| Compound | Space group | Case | Theory | Remark | Result | experimental value |
|---|---|---|---|---|---|---|
| (100) ordered CoGe0.5Si0.5 surface | P2_1 | 13.6 Å film | GGA-PBE | - | mean distance to the nearest neighbour 2.337 Å; distance between the film's outermost nuclei 12.30 Å; shortest distance between two atoms 2.282 Å | - |
| PbKP | Imma | - | GGA-PBE | doubtful: the cell and its end members may not have kept one structure | energy of mixing from KPb2 and KP2 in the Fd-3m structure -38.90 meV/atom | - |
| WTaHf3C5 | Imm2 | - | GGA-PBEsol | - | computed band gap 0.00 eV | - |
| GaAl3In8P12 | P1 | - | GGA-PBEsol | - | computed band gap 1.07 eV | - |
| (110) half-Heusler NiTiSi surface | - | 7.9 Å film | GGA-PBEsol | - | ionization energy 4.15 eV | - |
| SnGeSi4O12 | C2 | - | GGA-PBEsol | - | energy of formation -2.42 eV/atom | - |
| sodium ferrite | C2/m | Hg(Na) defect, 1 in 8 | GGA-PBEsol | - | lattice constant a 5.329 Å; lattice constant b 2.996 Å; lattice constant c 5.643 Å; mean distance from the doped site to its 6 nearest neighbours 2.384 Å; change in volume per atom 1.711 % | - |
| wurtzite cadmium(II) sulfide | P6_3mc | As(S) defect, 1 in 18 | PBE+D3(BJ) | doubtful: it includes the strain energy of another functional's geometry | substitution energy 2.59 eV | - |
| NbVO5 | C2/m | - | r²SCAN | doubtful | hole mass (harmonic mean over directions) 4.239 m_e | - |
| (010) ordered W0.5Mo1.5N surface | Imm2 | 8.5 Å film | PET-MAD-S 1.6 (machine-learned potential) | - | surface energy 2.19 J/m2 | - |
| AlNO4 | I-4 | - | PBE+D3 | - | energy of formation -1.02 eV/atom | - |
| CuSnO2 | P4mm | sheet, 4 layers | PBE+D3(BJ) | doubtful | density of states within about 0.2 eV of the Fermi level 0.384 states/eV per atom | - |
| TaSiAs | P4/nmm | - | PET-OMAD-S (machine-learned potential) | - | volume 15.8 Å³/atom | volume = 16.03 Å³/atom (diffraction) |
| 4H-ZnS | P63mc | (10-10) surface, 10.0 Å film | HSEsol | - | computed band gap 2.95 eV | bulk ZnS (4H, P63mc): band gap = 3.85 eV |
| zincblende cadmium(II) oxide | - | - | r²SCAN+D4 | doubtful: it includes the strain energy of another functional's geometry | energy of formation -1.19 eV/atom | CdO (fcc, Fm-3m): formation enthalpy = -258.2 kJ/mol (298 K) |
| (11-20) HgCd2S2Se surface | P3m1 | 6.4 Å film | HSE06@PBE | - | computed band gap 2.11 eV | - |
| (100) PtHfGe2 surface | Pmn2_1 | 3.9 Å film | GGA-PBEsol | - | ionization energy 4.10 eV | - |
| MoNb2TiSi8 | C222 | neutral V(Nb) defect, 24-atom cell | GGA-PBE | - | density of states within about 0.4 eV of the Fermi level 0.349 states/eV per atom | - |
| zirconium triselenide | - | isolated sheet | GGA-PBE | - | ionization energy 5.31 eV | - |
| (11-20) ordered Hg0.5Cd0.5S0.5Te0.5 surface | R3m | 8.7 Å film | PET-MAD-S 1.6+D3(BJ) (machine-learned potential) | - | surface energy 0.32 J/m2 | - |
| (11-20) ordered Cd0.25Hg0.25Zn0.5S surface | P3m1 | 4.0 Å film | vdW-DF-cx | doubtful: it includes the strain energy of another functional's geometry | surface energy 0.49 J/m2 | - |
| (10-10) ordered PbS0.75Se0.25 surface | R-3m | 6.2 Å film | revPBE | - | electron affinity 4.07 eV | - |
| AlB3P2As2 | R3m | - | LDA | - | lattice constant a 3.413 Å; lattice constant c 34.27 Å | - |
| SnSi5Ge5C | Pm | neutral Ge interstitial, 24-atom cell, from the pure elements | GGA-PBEsol | - | defect formation energy 0.72 eV | - |
| bcc tantalum metal | - | vanadium on a lattice site, 1 in 32 | GGA-PBE | - | density of states within about 0.4 eV of the Fermi level 1.307 states/eV per atom | - |
| Ni2GeSi | P21 | (100) surface, 13.8 Å film | GGA-PBEsol | - | density of states within about 0.2 eV of the Fermi level 0.406 states/eV per atom | - |
| antifluorite rubidium selenide | - | - | GGA-PBE | - | computed band gap 1.79 eV | - |
| ordered Mg0.625Zn0.375O | P-1 | Ga(Zn) defect (site 2 of 2), 1 in 6 | PBE+D3 | doubtful: it includes the strain energy of another functional's geometry | substitution energy 1.14 eV | - |
| (11-20) ordered AlP0.5As0.5 surface | R3m | 9.9 Å film | LDA | doubtful: it includes the strain energy of another functional's geometry | surface energy 0.96 J/m2 | - |
| Al3Ni2Rh | C2/m | - | GGA-PBEsol | - | lowest optical phonon at the zone centre (negative if imaginary) 82.50 cm⁻¹ | - |
| Pb2SSe | P2/m | (110) surface, 11.0 Å film | PBE0@PBE | - | computed band gap 1.87 eV | bulk PbS0.5Se0.5 (alloy, Fm-3m): band gap = 0.33 eV (300 K) |
| RhCo4 | Immm | (010) surface, 3.5 Å film | GGA-PBEsol | - | work function 4.73 eV | - |